{"compound": "AlNbO4", "space_group": "P2/c", "method": "DFT (r2SCAN)", "mean atomic volume [Å3/atom]": 10}
{"compound": "NbRhAu", "space_group": "I4mm", "method": "r²SCAN+D3(BJ)", "mean atomic volume [Å3/atom]": 16}
{"compound": "Mg2Hg8SeS7Te2", "space_group": "C2", "method": "DFT (r2SCAN)", "mean atomic volume [Å3/atom]": 27}
{"compound": "VCr3Al5", "space_group": "Imm2", "method": "PET-OMat-S (machine-learned potential)", "mean atomic volume [Å3/atom]": 14}
{"compound": "Y2Fe2Ga", "space_group": "P2/m", "method": "hybrid DFT (HSE06)", "mean atomic volume [Å3/atom]": 19}
{"compound": "Au3Zn5Cu3", "space_group": "Cm", "method": "DFT (PBEsol)", "mean atomic volume [Å3/atom]": 14}
{"compound": "Ca3Mg3In2", "space_group": "P-62m", "method": "DFT (r2SCAN)", "mean atomic volume [Å3/atom]": 29}
{"compound": "ScSbTe", "space_group": "Pnma", "method": "optPBE-vdW", "mean atomic volume [Å3/atom]": 26}
{"compound": "Ge4Sb2Te5Se", "space_group": "Pm", "method": "rVV10", "mean atomic volume [Å3/atom]": 31}
{"compound": "CsZnBr3", "space_group": "C2/m", "method": "DFT (r2SCAN)", "mean atomic volume [Å3/atom]": 36}
{"compound": "Zr2Ag3PdSn2", "space_group": "Pn-3m", "method": "MACE-MPA-0 (machine-learned potential)", "mean atomic volume [Å3/atom]": 19}
{"compound": "CuAu-ordered CuInS2", "experiment": "CuInS2 (I-42d): volume 21.04 Å³/atom (diffraction)", "method": "PET-MAD-S 1.6 (machine-learned potential)", "mean atomic volume [Å3/atom]": 21}